DFT results

crystal; space group; method; result; experimental value
Na2HgF6; Pnnm; DFT-HSE06; calculated smallest direct gap 3.28 eV; -
BaGd₂O₄; Pnma, No. 62; DFT-HSE06; "calculated smallest direct gap 4.68 eV; calculated electronic band gap Eg with SOC included 4.66 eV"; -
BiMn2O5; Pbam; DFT-HSE06; calculated smallest direct gap 2.83 eV; band gap = 1.2 eV (approximate value)
Bi4Ta2O11; P-1; r2SCANh; "calculated smallest direct gap 4.09 eV; calculated electronic band gap Eg with SOC included 3.67 eV; mass per unit volume 9.26 g/cm3; energy relative to competing phases 0 meV/atom"; Bi4Ta2O11 (phase not stated): density = 9.306 g/cm³ (from XRD lattice parameters)
chalcopyrite zinc tin phosphide; -; DFT-HSE06; "calculated smallest direct gap 1.73 eV; calculated electronic band gap Eg with SOC included 1.70 eV"; band gap = 1.6 eV (chalcopyrite, direct, approximate value), band gap = 1.66 eV (chalcopyrite, at Γ)
Li₂O₆TeTi; Pnn2, No. 34; DFT-HSE06; "calculated smallest direct gap 4.24 eV; calculated electronic band gap Eg with SOC included 4.24 eV"; band gap = 3.67 eV
AgInTe2; I-42d; r2SCAN+rVV10; calculated smallest direct gap 0.56 eV; smallest direct gap = 1.12 eV (300 K, absorption)
BBrN₂Sr₂; R-3m, No. 166; DFT-HSE06; "calculated smallest direct gap 4.02 eV; mass per unit volume 3.73 g/cm3; energy relative to competing phases -52 meV/atom"; BBrN2Sr2 (trigonal): density = 3.77 g/cm³ (X-ray density)
Mg4Nb2O9; P-3c1; DFT-HSE06; "calculated smallest direct gap 5.38 eV; mass per unit volume 4.41 g/cm3; energy relative to competing phases -21 meV/atom"; -
MgCr2Se4; Fd-3m; DFT-HSE06; calculated smallest direct gap 2.12 eV; -
Bi4SnTe7; P-3m1; DFT-HSE06; calculated smallest direct gap 0.81 eV; -
SrTiGeO5; P21/c; DFT-HSE06; "calculated smallest direct gap 4.72 eV; calculated electronic band gap Eg with SOC included 4.58 eV"; -